Computed values

CoTaO4 [P-421m, no. 113]; DFT-HSE06; calculated least direct gap: 3.55 eV
Th3Sb4 [I-43d]; DFT-HSE06; calculated least direct gap: 0.62 eV; calculated band gap with spin-orbit coupling: 0.07 eV; density: 9.44 g/cm³; energy above competing phases: -100 meV/atom
NaAgAl2O4 [P21]; DFT-HSE06; calculated least direct gap: 3.51 eV
LiGaAl3P3Se2 [Cmc21]; r²SCANh; calculated least direct gap: 2.83 eV; calculated band gap with spin-orbit coupling: 2.80 eV; density: 3.17 g/cm³; energy above competing phases: 23 meV/atom
Li2TiO3 [Immm, no. 71]; DFT-HSE06; calculated least direct gap: 4.05 eV; density: 3.57 g/cm³; energy above competing phases: 22 meV/atom [expt.: Li2TiO3 (C2/c): density 3.46 g/cm³]
ZnSnN2 [Pmc21, no. 26]; DFT-r2SCAN; calculated least direct gap: 0.47 eV
K2TlSb [Fm-3m, no. 225]; DFT-HSE06; calculated least direct gap: 1.19 eV
ZnIn2SnAs4 [I-4]; DFT-HSE06; calculated least direct gap: 0.55 eV
BeP2 [I41/amd]; DFT-HSE06; calculated least direct gap: 0.41 eV; density: 2.53 g/cm³; energy above competing phases: 63 meV/atom [expt.: BeP2 (phase not stated): density 2.49 g/cm³]
LiBO2 [I-42d]; DFT-HSE06; calculated least direct gap: 9.30 eV; density: 2.91 g/cm³; energy above competing phases: -19 meV/atom [expt.: LiBO2 (P21/c): optical gap 7.56 eV (vacuum-UV transmission cutoff), density 2.18 g/cm³]
Cs2Rb3NaTa2O8 [R3]; PBE0; calculated least direct gap: 5.52 eV; density: 4.52 g/cm³; energy above competing phases: 52 meV/atom
chalcopyrite BeSiAs2 [I-42d]; DFT-HSE06; calculated least direct gap: 1.65 eV; density: 4.12 g/cm³; energy above competing phases: -111 meV/atom
BaThInP3 [Cmcm]; DFT-HSE06; calculated least direct gap: 1.41 eV
LiBeP [P63mc]; DFT-HSE06; calculated least direct gap: 2.54 eV; density: 2.19 g/cm³; energy above competing phases: 41 meV/atom [expt.: LiBeP (anti-PbFCl type, P4/nmm): density 1.98 g/cm³]
Ca2LuInSe4 [Cmmm]; DFT-HSE06; calculated least direct gap: 1.80 eV
MnTiO4 [Cmmm]; DFT-HSE06; calculated least direct gap: 1.74 eV